Mo1 O8 V2 in C2/m, No. 12, P = 2 GPa
functional: PBEsol
volume: 12.3 Å³ per atom
measured: Mo1 O8 V2 (Cmm2) at ambient pressure: volume 13.18 Å³/atom (diffraction)

Mn1 Pb3 Ru4 in I4/mmm, No. 139, -0.8% isotropic strain within the (001) plane
functional: MACE-MPA-0 (machine-learned potential)
volume: 17.1 Å³ per atom